* PbPdCo2O4 (space group P2/m): DFT-PBEsol volume 11 Å³/atom
* In₂Ga₂P₃As (space group R3m): PET-OMat-S (machine-learned potential) volume 24 Å³/atom
* HfZr₂Se₆ (space group Immm): DFT-PBEsol volume 23 Å³/atom
* HfNbSi₄ (space group F222): DFT-PBE volume 15 Å³/atom
* LiNbO3 (space group Pm-3m): SevenNet-l3i5 (machine-learned potential) volume 13 Å³/atom; vs measured: LiNbO3 (R3c): volume 10.62 Å³/atom (diffraction)
* spinel CuGa₂O₄: MACE-MPA-0 (machine-learned potential) volume 11 Å³/atom
* CuPt-type InGaAs₂, (0001) biaxial strain, ε = -0.5%: DFT-PBE volume 27 Å³/atom
* BaCuTiO₄ (space group I4mm), at 8 gigapascals: DFT-PBE volume 12 Å³/atom